Computed values

PBE gives ZnHgTe2 in P-4m2 a B_0 of 38 GPa.
LDA predicts that boron antimonide (BSb) in F-43m has a direction-averaged hole mass m_h (harmonic mean) of 0.219 m₀.
HSE06 gives sodium chloride (NaCl) ((001) biaxial strain, ε = -1.5%) a calculated lowest direct band-gap energy E_dir of 6.703 eV. Experiment gives unstrained NaCl (Fm-3m) a band gap of 8.5 eV.
GFN1-xTB (tight binding) predicts that indium nitride (InN) ((0001) biaxial strain, ε = +1.2%) has an E_strain of 2.063 meV per atom and an average in-plane stress (tensile positive) of 1.550 GPa.
PBEsol gives CRuTi2 in P63/mmc a cell parameter a of 2.957 Å, a c of 13.00 Å, a density of 7.047 g cm⁻³ and a mean nearest-neighbour distance of 2.237 Å.
LDA gives GePb in F-43m (cell parameters taken from SnGe) a density of states within about 0.2 eV of the Fermi energy of 0.085 states/eV per atom.
LDA predicts that InN4ScY2 in R-3m has an average electron effective mass of 0.39 m₀.
PBEsol predicts that CuMgO2 in P-4m2 has a net magnetization of 0.23 μ_B/atom.
PBEsol predicts that α-Sn in Fd-3m (at 6 GPa) has a density of states within about 0.2 eV of the Fermi energy of 0.028 states/eV per atom, a G_H of 22.69 GPa, a polycrystalline Young's modulus (Hill) of 61.37 GPa, an elastic tensor component C11 of 89.43 GPa, an elastic tensor component C12 of 59.06 GPa and an elastic tensor component C44 of 29.71 GPa. In the lab, Sn (Fd-3m) at ambient pressure shows a C11 of 69 GPa (semiconducting form). In the lab, Sn (I41/amd) at ambient pressure shows a Young's modulus of 55 GPa (298 K). In the lab, Sn (diamond, Fd-3m) at ambient pressure shows a C12 of 29 GPa. In the lab, Sn (gray tin, Fd-3m) at ambient pressure shows a C44 of 36.2 GPa. In the lab, Sn (tetragonal, I41/amd) at ambient pressure shows a shear modulus of 20.38 GPa (polycrystal).
r2SCAN predicts that Hf2N4TiZr in I-4m2 has a mean atomic volume of 11.3 Å3/atom.
B3LYP predicts that GaN4Y3 in P-4m2 (cell parameters taken from In3GaN4) has a calculated lowest direct band-gap energy E_dir of 3.442 eV.
LDA predicts that Ge3Hf4S4Si in I-42m has a calculated electronic band gap of 0.00 eV.
PBEsol predicts that FeAs2 in Pnnm (-1.5% uniaxial strain along [100]) has an E_strain of 2.966 meV per atom and a uniaxial stress (+ tensile, − compressive) of -4.260 GPa.
PET-MAD-S 1.6 (machine-learned potential) predicts that As2BGa in P-4m2 (-1.2% strain applied along the [110] axis) has an E_strain of 1.113 meV per atom and a uniaxial stress (+ tensile, − compressive) of -1.558 GPa.
PBEsol predicts that cubic calcium fluoride (pressurized to 2 GPa) has a cell parameter a of 5.386 Å, a density of 3.320 g cm⁻³, a mean nearest-neighbour distance of 2.332 Å, a d_min(Ca–first shell) of 2.332 Å, a longest Ca bond length in the first coordination shell of 2.332 Å and a relative change in volume ΔV/V_0 of -2.169 %. In experiments on CaF2 (cubic, Fm-3m) at ambient pressure, a = 5.46 Å. In experiments on CaF2 (fluorspar, Fm-3m) at ambient pressure, the density is 3.1 g/cm³ (approximate, natural mineral).
PET-OMAD-S (machine-learned potential) predicts that C16 FeZr2 (remark: without LO-TO splitting) has a highest optical phonon frequency at Γ of 203 cm-1.
GW (G0W0@LDA) predicts that ZrO2 in P42/nmc (+3% uniaxial strain along [110], other dimensions held) has a calculated lowest direct band-gap energy E_dir of 5.549 eV. Measurements on ZrO2 (tetragonal, P42/nmc) find a smallest direct gap of 5.87 eV (film, nanostructure, 5 nm layers in Al2O3 nanolaminate, Al2O3 absorption subtracted, optical transmission and reflection).
PET-OMAD-S (machine-learned potential) predicts that Mg3Te4Zn in P-43m has a G_H of 13.03 GPa, a polycrystalline Young's modulus (Hill) of 35.02 GPa, a highest zone-center phonon frequency of the computed cell of 266.9 cm-1, a formation energy referenced to the F-43m phases of ZnTe and MgTe of 12.15 meV per atom, a Poisson's ratio (Hill) of 0.344 and a polycrystalline longitudinal elastic wave velocity v_l of 3.605 km s⁻¹.
PBEsol gives AgRu3 in I4/mmm a Debye temperature derived from elastic moduli of 453.5 K.
LDA gives TlSe-type thallium indium diselenide a calculated electronic band gap of 0.18 eV. As measured, it has a band gap of 1.18 eV (300 K, optical absorption edge).
PBEsol gives hexagonal Li3Sb in P63/mmc a density of 3.071 g cm⁻³, a mean nearest-neighbour distance of 2.681 Å, a cell parameter a of 4.643 Å, a c of 8.258 Å and an average of the 11 shortest interatomic distances from the Sb site of 2.873 Å. In experiments on Li3Sb (P63/mmc), the density is 2.98 g/cm³ (α, Na3As type, X-ray density) and a = 4.71, c = 8.326 Å (α, Na3As type, high-temperature phase, above 923 K).
PET-OMAD-S (machine-learned potential) gives AlP in I-4m2 a Debye temperature derived from elastic moduli of 518.2 K. Measurements on AlP (F-43m) find a Debye temperature of 687 K (300 K).
LDA gives MoNTi in R3m a ΔE_f of -1.07 eV per atom.
PBEsol gives Ti2CGe MAX phase in P63/mmc (+1.5% uniaxial strain along [0001]) a resistivity ρ at 300 K of 15.7 uOhm cm. Experiment gives unstrained Ti2CGe (211 MAX phase, P63/mmc) a resistivity of 30 μΩ cm (300 K).